Calculated properties

rSCAN gives PtCu3 (P4/nmm) (remark: doubtful: it includes the strain energy of another functional's geometry) an energy of formation of -0.04 eV per atom. In the lab, PtCu3 (Pm-3m) shows a formation enthalpy of -43.2 kJ/mol.